According to PBEsol, CdAgSb (F-43m) (remark: without LO-TO splitting) has a maximum zone-center phonon frequency (no LO-TO splitting) of 134 1/cm.

At the optB88-vdW level, NaCl-type SnAs (under 3 GPa) (remark: without LO-TO splitting) shows a maximum zone-center phonon frequency (no LO-TO splitting) of 74 1/cm.

According to PBE, MgO (remark: without LO-TO splitting) has a maximum zone-center phonon frequency (no LO-TO splitting) of 368 1/cm. In experiments on it, the highest zone-centre phonon is 396 cm⁻¹ (rocksalt, single crystal, 300 K, infrared spectroscopic ellipsometry).

According to PET-OMAD-S (machine-learned potential), 2H-AgInO2 (P63/mmc) (remark: without LO-TO splitting) has a maximum zone-center phonon frequency (no LO-TO splitting) of 639 1/cm. Experimentally, AgInO2 (3-layer polytype, R-3m) has a highest zone-centre phonon of 614 cm⁻¹ (powder, Raman).